CuC₄N₂H₄Cl₂, atomically thin sheet
functional: SCAN+rVV10
maximum site-projected spin moment: 0.605 μ_B

GdNbO4 in C2/c, (110) surface, 9.6 Å film
functional: DFT-PBEsol
maximum site-projected spin moment: 6.872 μ_B

perovskite InCrO₃(100) surface, 5.4 Å thick film
functional: DFT-PBEsol
remark: not the ground state
maximum site-projected spin moment: 2.267 μ_B

Li₂NiO₂ in P-3m1, no. 164
functional: DFT-r2SCAN
maximum site-projected spin moment: 1.625 μ_B

GdPdBi in F-43m
functional: r2SCAN-L
maximum site-projected spin moment: 6.770 μ_B

ZrNb₂MoS₈ in P3m1, no. 156, Ta replacing Nb (Ta(Nb)) (site 1 of 2), site fraction 1/6
functional: HSEsol
maximum site-projected spin moment: 0.620 μ_B

Mg₂VI₆ in P-31m, no. 162, atomically thin sheet, 2-layer
functional: DFT (LDA)
maximum site-projected spin moment: 2.478 μ_B

In₂CrTeO₈ in Cmmm, no. 65
functional: MS0
maximum site-projected spin moment: 2.029 μ_B

CuSO4 in Pnma
functional: DFT-r2SCAN
remark: not the ground state
maximum site-projected spin moment: 0.744 μ_B
experiment: ordered moment 1 μB (for Cu, roughly, by neutron diffraction)

MnHg15S16 in I-43m
functional: DFT-PBEsol
maximum site-projected spin moment: 4.027 μ_B

ScBi₂S₄Br in C2/m, no. 12, neutral Bi vacancy (V(Bi)), periodic cell with 48 atoms
functional: DFT-r2SCAN
remark: doubtful: differences from other cells or methods may come from unequal k-meshes, smearings or other settings
maximum site-projected spin moment: 0.323 μ_B

Li₂BaAs₂ in I4/mmm, no. 139, Mg replacing Li (Mg(Li)), site fraction 1/18
functional: HISS
maximum site-projected spin moment: 0.043 μ_B

NaZr2VF11 in C2/m
functional: rMS-RPBEl
maximum site-projected spin moment: 2.676 μ_B

La₄Ni₃O₈ in I4/mmm, no. 139, W replacing Ni (W(Ni)) (site 1 of 2), site fraction 1/6
functional: DFT-r2SCAN
remark: doubtful: differences from other cells or methods may come from unequal k-meshes, smearings or other settings
maximum site-projected spin moment: 1.177 μ_B

1T-VS₂
functional: HSE06+D3(BJ)
maximum site-projected spin moment: 1.159 μ_B

Cs₂NaFeCl₆ double perovskite(110) surface in Fm-3m, no. 225, 10.9 Å thick film
functional: DFT-PBEsol
maximum site-projected spin moment: 3.894 μ_B

RbMnCl₂Br in I4/mcm, no. 140
functional: DFT-r2SCAN
maximum site-projected spin moment: 4.441 μ_B

MnSe in I-4m2
functional: DFT (LDA)
maximum site-projected spin moment: 4.403 μ_B

KRb2TiCl6 in R-3
functional: DFT-PBEsol
maximum site-projected spin moment: 0.829 μ_B
mixing energy relative to K₃TiCl₆ and Rb₃TiCl₆ in the R-3 structure: -9.877 meV atom⁻¹

MnZn₂N₃(110) surface in Cmc2₁, no. 36, 9.4 Å thick film
functional: HISS
remark: not the ground state; doubtful: the result may have an error that comes from the set-up or the analysis
maximum site-projected spin moment: 2.296 μ_B

KCr₅Se₈ in C2/m, no. 12, neutral Cr vacancy (V(Cr)) (site 2 of 3), periodic cell with 28 atoms
functional: M06-SX
remark: doubtful: a reported test of magnetic order or of stability may not show what is said of it
maximum site-projected spin moment: 3.393 μ_B

Ru₂CoNi₂Al₅ in P4/mmm, no. 123, Mo replacing Ru (Mo(Ru)), site fraction 1/8
functional: r2SCAN+rVV10
remark: doubtful
maximum site-projected spin moment: 1.370 μ_B

MgMnC₂O₆ in R-3, no. 148
functional: TPSS
maximum site-projected spin moment: 4.503 μ_B

Cd₄FeOSe₄ in I-4, no. 82
functional: DFT-HSE06
maximum site-projected spin moment: 3.529 μ_B

Rb₂VCl₃F(100) surface in Immm, no. 71, 8.4 Å thick film
functional: DFT-r2SCAN
remark: not the ground state
maximum site-projected spin moment: 2.336 μ_B

Mg₁₆O₄AsS₁₁ in Cm, no. 8
functional: PBEsol+D3
maximum site-projected spin moment: 0.599 μ_B

Rb4IrO4 in I4/m
functional: DFT-r2SCAN
remark: not the ground state
maximum site-projected spin moment: 1.366 μ_B

Cs2MnF5 in P4/mmm
functional: DFT-r2SCAN
remark: not the ground state
maximum site-projected spin moment: 3.439 μ_B

Mn₃Ga₄(10-11) surface in R-3m, no. 166, 3.5 Å thick film
functional: r2SCAN+rVV10
maximum site-projected spin moment: 4.082 μ_B

MgV₄S₈ in F-43m, no. 216
functional: HISS
maximum site-projected spin moment: 1.635 μ_B

BaCuCrS₃ in P2₁/m, no. 11
functional: DFT-r2SCAN
maximum site-projected spin moment: 2.917 μ_B

Ti₂MnF₉ in P-3m1, no. 164
functional: DFT-r2SCAN
maximum site-projected spin moment: 4.390 μ_B